{"compound": "ZrCoGa5", "space_group": "P4/mmm", "method": "rSCAN", "mean atomic volume [Å³/atom]": 15.8}
{"compound": "RhAlCu2", "space_group": "Pmm2", "system": "ε_biax = -3% in the (001) plane", "method": "DFT-HSE06", "mean atomic volume [Å³/atom]": 12.6}
{"compound": "orthorhombic Ni2Si", "system": "+2% [010] uniaxial strain", "method": "PET-OMat-S (machine-learned potential)", "mean atomic volume [Å³/atom]": 11.0, "measured": "unstrained Ni2Si (Pnma): volume = 10.92 Å³/atom (diffraction)"}
{"compound": "Hf2GaN", "space_group": "P63/mmc", "method": "DFT-HSE06", "mean atomic volume [Å³/atom]": 15.4}
{"compound": "C6H5N3OS", "space_group": "P21", "system": "at 6 GPa", "method": "PBEsol+D3(BJ)", "mean atomic volume [Å³/atom]": 8.0, "measured": "C6H5N3OS (P21) at ambient pressure: volume = 10.86 Å³/atom (diffraction)"}
{"compound": "C2H6ISb", "space_group": "Pbca", "method": "optB88-vdW", "mean atomic volume [Å³/atom]": 15.0}
{"compound": "Ti2NbPt3", "space_group": "Amm2", "method": "PET-OMat-S (machine-learned potential)", "mean atomic volume [Å³/atom]": 16.4}
{"compound": "Zn2HgS2Te", "space_group": "I-4m2", "system": "3 GPa", "method": "DFT-HSE06", "mean atomic volume [Å³/atom]": 23.7}